compound; symmetry; system; functional; remark; result; expt.
(110)-oriented Mo2 Ta1 surface; Fmmm; d_slab = 3.9 Å; PBE; -; WF 4.2 eV; -
smithsonite (zinc carbonate); R3̄c; neutral oxygen interstitial, 40-atom cell, μi = μi(pure element); LDA; doubtful: it includes the strain energy of another functional's geometry; energy of formation 2.4 eV; -
CsCl-type SiCo; Pm3̄m; -; r2SCAN; -; maximum local spin moment 0.992 μB; -
Hg2 Mg4 Se3 Te3; P3m1; neutral magnesium-on-mercury antisite (next to 4 Te), 48-atom cell, μi = μi(pure element); PBEsol; -; energy of formation -1.4 eV; -
titanium(IV) sulfide; P3̄m1; 2D slab, 3 ML; r2SCAN+rVV10; -; conduction band minimum below the vacuum level 5.9 eV; -
Co2 Cu3 Ir1 Mo1 W1; Pm; -; LDA; doubtful: it includes the strain energy of another functional's geometry; alloy formation enthalpy from the Amm2 parent compounds WMoIrCo₅ and WMoIrCu₅ 40.89 meV per atom; -
molybdenum mononitride; P3m1; -; r2SCAN; -; density of states within about 0.4 eV of the Fermi energy 0.524 states/eV per atom; -
TaMoSe4; C2/m; -; LDA; doubtful: it includes the strain energy of another functional's geometry; heat of formation -0.7 eV per atom; -
ruthenium diboride; Pmmn; -; r2SCAN; -; mean atomic volume 9 A^3/atom; volume 8.97 Å³/atom (diffraction)
(010)-oriented Ag1 Cu1 Ge1 Se3 surface; Cm; d_slab = 8.2 Å; MACE-MPA-0 (machine-learned potential); -; γ_surf 0.2 J/m²; -
Al2 La1 O6 Y1; R32; -; PBE0; -; "calculated largest Eg near the Fermi energy 6.940 eV; calculated E_gap (HOMO-LUMO) 6.940 eV"; -
(100)-oriented MnP-type platinum monogermanide surface; -; d_slab = 8.6 Å; PBE; -; WF 4.7 eV; -